{"formula": "LiF", "xc": "GW (G0W0 from PBEsol)", "calculated band gap [eV]": 13.6, "expt.": "optical gap 12.61 eV (at an unstated temperature)"}
{"formula": "rock-salt BaTe", "case": "ε_[110] = +1.5%, uniaxial", "xc": "DFT (PBEsol)", "calculated band gap [eV]": 1.4}
{"formula": "LaAlGe", "sg": "I41md", "case": "+2.4% biaxial strain in the (001) plane", "xc": "DFT (PBEsol)", "calculated band gap [eV]": 0.0, "expt.": "unstrained LaAlGe (I41md): band gap 0 eV (a metal, no gap)"}
{"formula": "MgZnAl4O8", "sg": "F-43m", "xc": "DFT (PBE)", "calculated band gap [eV]": 4.5}
{"formula": "GaP", "case": "biaxial ε∥ = -1%, (001) plane", "xc": "HSE06@PBE", "calculated band gap [eV]": 2.1, "expt.": "GaP (F-43m): band gap 2.24 eV (p-type)"}
{"formula": "rock-salt ScS", "case": "ε_[001] = +0.8%, uniaxial", "xc": "optB86b-vdW", "calculated band gap [eV]": 0.0, "expt.": "unstrained ScS (Fm-3m): band gap 0 eV (metallic, no gap)"}
{"formula": "hexagonal La2O2S", "case": "biaxial ε∥ = +3%, (0001) plane", "xc": "HSE06@PBE", "calculated band gap [eV]": 4.5}
{"formula": "rock-salt CsF", "case": "biaxial ε∥ = -2%, (001) plane", "xc": "HSE06@PBE", "calculated band gap [eV]": 7.5, "expt.": "unstrained CsF (Fm-3m): band gap 10.0 eV"}
{"formula": "cubic Li3Sb", "case": "+1.6% (001) biaxial strain, out-of-plane dimension fixed", "xc": "HSE06@PBE", "calculated band gap [eV]": 1.1, "expt.": "unstrained Li3Sb (β, Fm-3m): band gap 1.25 eV"}
{"formula": "zinc-blende BN", "case": "external pressure of 8 GPa", "xc": "B3PW91", "calculated band gap [eV]": 6.4, "expt.": "BN (zincblende, F-43m) at ambient pressure: band gap 6.4 eV (300 K)"}
{"formula": "ringwoodite (Mg2SiO4)", "xc": "HSE06@PBE", "calculated band gap [eV]": 6.9, "expt.": "Mg2SiO4 (forsterite, Pnma): optical gap 7.5 eV (single crystal, onset of absorption, possibly excitonic, band gap may be higher, optical transmission)"}
{"formula": "rock-salt SrS", "sg": "Fm-3m", "case": "+2.4% uniaxial strain along [111]", "xc": "DFT (r2SCAN)", "calculated band gap [eV]": 2.9, "expt.": "unstrained SrS (Fm-3m): band gap 4.1 eV"}